Crystal & Symmetry & Case & Functional & Remark & Result & expt. \\
\hline
hexagonal ZrRu₆Ge₃Si₃ & No. 187 & at the lattice parameters of ZrCo₆Ge₃Si₃ & GGA-PBE & - & density of states N(E) averaged over approximately EF ± 0.4 eV 0.780 states/eV per atom & - \\
rhombohedral Ir₃PdFe₃ & No. 146 & - & PET-OMat-S (machine-learned potential) & - & elastic stiffness coefficient c44 78.48 GPa; Poisson's ratio (Voigt–Reuss–Hill average) 0.296; polycrystalline P-wave velocity 4.588 km/s; transverse wave speed cT in a polycrystalline solid 2.471 km/s; θD from elastic constants 344.0 K & - \\
monoclinic Y₂GeSiO₇ & No. 8 & (001) in-plane biaxial strain of +1% & GGA-PBEsol & doubtful & harmonic mean of the directional hole effective masses 2.646 m_e & - \\
Ir3Ga & Pm-3m & - & GGA-PBEsol & - & elastic stiffness coefficient c44 149.0 GPa; Poisson's ratio (Voigt–Reuss–Hill average) 0.357; polycrystalline P-wave velocity 4.803 km/s; transverse wave speed cT in a polycrystalline solid 2.264 km/s; θD from elastic constants 313.9 K & - \\
trigonal PbSn₂Se₃ & No. 164 & uniaxial strain ∥ [0001]: -1.5% & GGA-PBEsol & without LO-TO splitting & highest-frequency Γ mode without LO–TO splitting 158 cm⁻¹ & - \\
monoclinic Ag₂PbO₂ & No. 15 & uniaxial strain ∥ [100]: -2% & GGA-PBE & doubtful & harmonic mean of the directional hole effective masses 0.974 m_e & - \\
zinc-blende SiGe & F-43m & - & GGA-PBE & doubtful: it includes the strain energy of another functional's geometry & ΔE relative to R3 -8.12 meV per atom & - \\
cubic KBaF₃ & No. 221 & - & HSE06@PBE & - & theoretical direct gap Eg,dir 6.682 eV & - \\
A15 V₃Ga & - & - & GGA-PBE & - & density of states N(E) averaged over approximately EF ± 0.2 eV 1.805 states/eV per atom; spin polarization near the Fermi level -1.72 %; highest spin magnetic moment among all atomic sites 0.109 μ_B & - \\
Pb2LaTaO6 & Pmm2 & at 1.5 GPa & HSE06@PBE & - & theoretical direct gap Eg,dir 3.165 eV & - \\
orthorhombic TiCuAl₄ & No. 38 & - & LDA & - & density of states N(E) averaged over approximately EF ± 0.2 eV 0.338 states/eV per atom & - \\
monoclinic ordered HfSnSe₁.₅S₂.₅ & No. 8 & under +1.5% shear between [010] and [100] & PBE+D3(BJ) & - & average nearest-neighbor distance 2.579 angstrom; minimum distance from Se to its nearest neighbors 2.657 angstrom; d_max from Se to its first coordination shell 2.741 angstrom & - \\
θ-Al₂O₃ & No. 12 & (001) in-plane biaxial strain of -0.8% & HSE06@PBE & - & theoretical electronic band gap 6.56 eV & unstrained Al2O3 (θ, C2/m): band gap 7.4 eV \\
trigonal Ga₂Al₄NAs₅ & No. 156 & - & GGA-PBE & - & mean atomic volume 21.7 Å³/atom & - \\
trigonal PbSbAsO₆ & No. 149 & under biaxial strain of +2% in the (0001) plane, other dimensions fixed & GGA-PBE & - & lowest zone-center optical phonon frequency (negative if imaginary) 63.28 cm⁻¹; mean clamped-ion dielectric constant 4.651; static refractive index n(0) averaged over directions 2.156; birefringence Δn (ne − no) -0.071 & - \\
monoclinic Sr₂MnB₂O₆ & No. 14 & - & PBE+U & - & formation energy from the elements -2.97 eV per atom & - \\
orthorhombic Sc₅InN₆ & No. 65 & under +1.5% shear between [100] and [001] & GGA-PBE & - & average electron effective mass 0.28 m_e & - \\
cubic BiScO₃ & No. 221 & - & LDA & doubtful: it includes the strain energy of another functional's geometry & formation energy from the elements -2.37 eV per atom & - \\
monoclinic ordered Sc₀.₈In₀.₂N & No. 12 & uniaxial strain ∥ [010]: -1.5% & r²SCAN & - & theoretical electronic band gap 1.04 eV & - \\
RuRhAl2 & Fm-3m & - & GGA-PBE & - & density of states N(E) averaged over approximately EF ± 0.2 eV 0.300 states/eV per atom; avg. Fermi velocity vF 7.660 10⁵ m/s & - \\
Ca3P2 & P-3m1 & -1% uniaxial strain along [11-20] & LDA & - & average electron effective mass 0.66 m_e & - \\
orthorhombic ZrTi₂PdSi₄ & No. 47 & - & LDA & - & mean atomic volume 14.6 Å³/atom & - \\
trigonal InBAsSb & No. 156 & - & PW91 & doubtful & G_VRH 35.47 GPa; isotropic Young's modulus in the Voigt–Reuss–Hill (VRH) scheme 89.14 GPa; elastic stiffness coefficient c11 107.9 GPa; elastic stiffness coefficient c12 39.33 GPa; elastic stiffness coefficient c13 25.08 GPa; elastic stiffness coefficient c33 158.2 GPa & - \\
ZnSnO3 & R32 & at 5 GPa & PET-OMat-S (machine-learned potential) & - & mean atomic volume 11.5 Å³/atom & - \\
GaAlO3 & Cm & -1.5% biaxial strain in the (100) plane & GGA-PBEsol & - & unit cell dimension a 12.25 angstrom; unit-cell edge length b 2.938 angstrom; cell length c 5.637 angstrom; crystallographic density Dx 4.866 g/cm^3; average nearest-neighbor distance 1.820 angstrom; minimum distance from Ga to its nearest neighbors 1.816 angstrom & - \\
Mn₂AlB₂ MAB phase & - & uniaxial strain ∥ [100]: -1.6% & GGA-PBE & - & density of states N(E) averaged over approximately EF ± 0.2 eV 0.489 states/eV per atom; spin polarization near the Fermi level 39.61 %; highest spin magnetic moment among all atomic sites 0.430 μ_B; strain energy per atom 2.465 meV per atom; uniaxial normal stress (compression negative) -5.446 GPa & unstrained Mn2AlB2 (Cmmm): ordered moment 0.71 μB (for Mn, 1.6 K, neutron powder diffraction) \\
YCl3 & - & sheet, +1.5% biaxial strain in its plane & GGA-PBEsol & - & CBM depth below vacuum 3.24 eV & - \\
rhombohedral KBe₂BO₃F₂ & No. 155 & [11-20] axis strained by +1.6%, remaining dimensions unchanged & HSE06@PBE & - & theoretical electronic band gap 7.98 eV & unstrained KBe2BO3F2 (R32): optical gap 8.43 eV (UV absorption edge) \\
trigonal TaNb₄CN₄ & No. 156 & under +2.25% shear between [11-20] and [0001] & PET-OMAD-S (machine-learned potential) & - & strain energy per atom 2.972 meV per atom; shear stress 3.833 GPa & - \\
CaAgGaSb2 & P3m1 & -1% biaxial strain in the (0001) plane & MACE-MPA-0 (machine-learned potential) & - & strain energy per atom 1.374 meV per atom; mean biaxial stress (tension positive) -0.800 GPa & - \\
trigonal Cd₃Hg₃S₃TeSe₂ & No. 157 & - & GGA-PBEsol & - & formation energy from the elements -0.33 eV per atom & - \\
orthorhombic SiO₂ & No. 40 & (100) in-plane biaxial strain of -2% & GGA-PBEsol & - & lowest zone-center optical phonon frequency (negative if imaginary) 33.13 cm⁻¹; mean clamped-ion dielectric constant 2.248; static refractive index n(0) averaged over directions 1.499 & unstrained SiO2 (amorphous): refractive index 1.46 (infrared); unstrained SiO2 (α-quartz, P3121): electronic permittivity 2.4 \\